First-principles data

[GGA-PBE] Ge3Si in #156, under +1.8% shear between [1-100] and [0001] (remark: without LO-TO splitting): highest Γ-point phonon frequency = 380 cm^-1
[r²SCAN] C15 Au2Pb (remark: without LO-TO splitting): highest Γ-point phonon frequency = 174 cm^-1
[PET-OMat-S (machine-learned potential)] WCoNiPdSi8 in #160 (remark: without LO-TO splitting): highest Γ-point phonon frequency = 392 cm^-1
[MACE-MPA-0 (machine-learned potential)] AgPt2ScO4 in #71 (remark: doubtful: it relaxed to a cell whose proportions differ from the given one's by over 8%; without LO-TO splitting): highest Γ-point phonon frequency = 655 cm^-1
[GGA-PBEsol] Ge2CO2, sheet, +3% biaxial strain in its plane (remark: without LO-TO splitting): highest Γ-point phonon frequency = 776 cm^-1
[PET-OMat-S (machine-learned potential)] cubic double perovskite Sr2ZnWO6, at a pressure of 4 GPa (remark: without LO-TO splitting): highest Γ-point phonon frequency = 856 cm^-1 [observed: Sr2ZnWO6 (P21/c) at ambient pressure: highest zone-centre phonon 855 cm⁻¹ (powder, Raman)]
[GGA-PBE] InGaCdO4 in #160 (remark: without LO-TO splitting): highest Γ-point phonon frequency = 580 cm^-1
[MACE-MPA-0+D3(BJ) (machine-learned potential)] BaSr2Zr3O9 in #123 (remark: without LO-TO splitting): highest Γ-point phonon frequency = 812 cm^-1
[GGA-PBEsol] LiCoOSe in #160 (remark: without LO-TO splitting): highest Γ-point phonon frequency = 400 cm^-1
[r²SCAN] β-MoSi2 (remark: without LO-TO splitting): highest Γ-point phonon frequency = 418 cm^-1 [observed: MoSi2 (I4/mmm): highest zone-centre phonon 440 cm⁻¹ (Raman scattering)]
[GGA-PBE] delta′-NbN, under uniaxial strain of +1% in the [0001] direction (remark: without LO-TO splitting): highest Γ-point phonon frequency = 626 cm^-1
[PET-OMat-S (machine-learned potential)] NaNbCl6, 2D form, biaxially strained in plane by +3% (remark: without LO-TO splitting): highest Γ-point phonon frequency = 384 cm^-1